{"compound": "Ba2TiTaO6", "space_group": "P4/mmm", "method": "SevenNet-l3i5 (machine-learned potential)", "lowest q = 0 optical phonon frequency ν_opt (minus sign if imaginary) [1/cm]": 89.26}
{"compound": "SiGe", "space_group": "R3m", "method": "GGA-PBEsol", "electron effective mass [mₑ]": 0.27}
{"compound": "tantalum disulphide", "system": "nanosheet", "method": "LDA", "lowest q = 0 optical phonon frequency ν_opt (minus sign if imaginary) [1/cm]": 228.5}
{"compound": "La", "space_group": "I4/mmm", "method": "PET-OMat-S (machine-learned potential)", "mean atomic volume [Å³/atom]": 37.4, "measured": "La (Fm-3m): volume 37.03 Å³/atom (diffraction)"}